Calculated properties

Task: estimate the PBEsol result for VB3 [R-3m] (uniaxial strain ε = -0.8% along [1-100]).
Answer: electronic DOS in a window of about ±0.2 eV centered on the Fermi energy 0.162 states/eV per atom, energy relative to the unstrained structure 0.858 meV per atom and longitudinal stress in uniaxial tension (+) or compression (−) -4.451 GPa

Q: What does rSCAN give for Ni2Al3 [I4/mmm]?
A: The electronic DOS in a window of about ±0.2 eV centered on the Fermi energy is 0.248 states/eV per atom.

Q: What does LDA give for Cr4NiGaC2 [P-6m2]?
A: The atomic volume is 10 Å³ per atom.

Task: estimate the LDA (VWN) result for Ti2CoPd2Si4 [P-3m1].
Answer: electronic DOS in a window of about ±0.2 eV centered on the Fermi energy 0.591 states/eV per atom

Task: estimate the r²SCAN-L result for Mo3IrN [Pm-3m] (on the lattice of Cr3IrN).
Answer: electronic DOS in a window of about ±0.2 eV centered on the Fermi energy 0.694 states/eV per atom

Task: estimate the LAK result for BaAl2Sn2O8 [P-3].
Answer: hole effective mass (harmonic mean over directions) 7.556 m₀

Q: What does r²SCAN+D3(BJ) give for C16H6Cl2N4 [P21/c] (remark: without LO-TO splitting)?
A: The top zone-centre optical mode is 3200 cm-1.

Task: estimate the PBEsol result for bcc Na.
Answer: electronic DOS in a window of about ±0.2 eV centered on the Fermi energy 0.451 states/eV per atom, mean magnitude of the group velocity on the Fermi surface 10.89 10⁵ m/s, modulus of rigidity (Hill average) 2.85 GPa, polycrystalline Young's modulus (Hill) 7.62 GPa, elastic constant C11 8.79 GPa and elastic constant C12 7.38 GPa
In experiments on it, the shear modulus is 2.53 GPa, the Young's modulus is 6.8 GPa (bcc, 298 K), the C11 is 7.59 GPa (bcc) and the C12 is 6.3 GPa.

Task: estimate the PBEsol result for RuAg2O2F4 [C2/m] (-3% biaxial strain in the (010) plane) (remark: doubtful: it relaxed to a cell whose proportions differ from the given one's by over 8%).
Answer: energy relative to the unstrained structure 2.289 meV per atom and average in-plane normal stress (+ tensile, − compressive) -0.467 GPa

Task: estimate the PBE+U result for Eu3Fe4Ge4 [Immm].
Answer: maximum spin magnetic moment on a single atom 6.700 μ_B

Q: What does LDA give for Co2Ag3Ir3 [Amm2]?
A: The magnetic moment is 0.3 Bohr magnetons per atom.

Task: estimate the rVV10 result for C5H10F6N2O4S2 [P2_1/c].
Answer: lattice constant a 7.437 angstrom, b-axis lattice constant 14.16 angstrom, unit-cell edge length c 12.32 angstrom, theoretical density 1.817 g/cm^3, mean nearest-neighbor separation 1.254 angstrom and lattice parameter β (conventional cell) 106.7 degrees

Q: What does RS-DDH give for Ti4Co3IrBi4 [P-43m]?
A: The computed energy band gap is 0.8 eV.

Q: What does LDA give for MgZrAu [P4/nmm]?
A: The electronic DOS in a window of about ±0.2 eV centered on the Fermi energy is 0.368 states/eV per atom.

Q: What does PBEsol give for NbO2 [Pbca]?
A: The formation energy is -2.6 eV/atom.
In the lab, Nb2O4 (I41/a) shows a formation enthalpy of -387.8 kcal/mol, or -2.803 eV/atom (298 K).

Task: estimate the MACE-MPA-0 (machine-learned potential) result for TiTaWCo [F-43m].
Answer: lowest ω_opt(Γ) (< 0 if imaginary) 144.1 cm-1

Q: What does B3PW91 give for BaTi2O5 [Pnma] (+1.5% (100) biaxial strain, out-of-plane dimension fixed)?
A: The computed Eg^dir is 4.925 eV.

Task: estimate the SOGGA result for ordered PbSi0.25Ge0.75 [Pmm2] (remark: doubtful: it relaxed to a cell whose proportions differ from the given one's by over 8%).
Answer: computed energy band gap 0.0 eV

Q: What does r2SCAN give for D022 NbPd3 [I4/mmm]?
A: The electronic DOS in a window of about ±0.2 eV centered on the Fermi energy is 0.455 states/eV per atom and the mean magnitude of the group velocity on the Fermi surface is 4.726 10⁵ m/s.

Task: estimate the PBEsol+DMFT result for LaFeIrSn2 [I-4m2] (remark: not the ground state).
Answer: maximum dynamically screened moment of a d shell in the paramagnetic state 1.930 μ_B, maximum short-time (τ = 0) d-shell moment 2.396 μ_B and ratio of the quasiparticle effective mass to the band mass 3.289

Q: What does r²SCAN+D3(BJ) give for C14H4S12 [P-1] ((001)-plane biaxial strain: -2%)?
A: The longest H bond length in the first coordination shell is 1.083 angstrom and the lattice strain perpendicular to the (001) planes is 1.617 %.

Q: What does r2SCAN give for Sc2Co2Zn [Immm]?
A: The atomic volume is 15 Å³ per atom.

Q: What does PBEsol give for Mn3Fe7Co2Pd2 [P4mm] (using the Mn3Fe7Pt2Pd2 cell parameters) (remark: doubtful: the cells may be in different spin or electronic states, so their differences needn't come from the stated change)?
A: The mean nearest-neighbor separation is 2.550 angstrom.

Q: What does r2SCAN give for Mg6ZnAl [Cmmm] (ordered variant in Cmmm)?
A: The electronic DOS in a window of about ±0.4 eV centered on the Fermi energy is 0.364 states/eV per atom and the energy relative to the ordered P4/mmm structure is 1.287 meV per atom.